| compound | space group | system | observed | functional | remark | result |
|---|---|---|---|---|---|---|
| InCuO | P4322 | - | - | PBEsol | - | bulk modulus B_0 49 GPa |
| orthorhombic ordered Cd0.5Zn0.5Te | Pmn2_1 | (001) plane strained biaxially by +1% | - | PBE | - | average volume per atom 33 A^3/atom |
| WNbSi2 | Pmc21 | - | - | SevenNet-0 (machine-learned potential) | - | average volume per atom 15 A^3/atom |
| orthorhombic NiZrSi2 | Pmn2_1 | (100) plane strained biaxially by +0.75% | - | PBEsol | - | largest Zr–ligand distance in the first coordination shell 3.404 angstrom; strain perpendicular to the (100) plane -0.628 % |
| SnO2 | P6222 | at 4 GPa | SnO2 (P42/mnm) at ambient pressure: electron mass 0.3 m_e (density-of-states) | PBE | - | effective mass of electrons 0.38 m0 |
| cubic TiFe | Pm-3m | - | formation enthalpy -45 kJ/mol (298 K, solution calorimetry in liquid Al) | rSCAN | doubtful: it includes the strain energy of another functional's geometry | formation energy -0.2 eV/atom |
| tetragonal Nb2LaAgO7 | I-4m2 | under 2.5 GPa | - | PBE | - | calculated E_g^dir 1.057 eV |
| ZrTi3NbN5 | I4mm | -3% biaxial strain in the (001) plane | - | r2SCAN | - | calculated VBM–CBM gap 0.0 eV |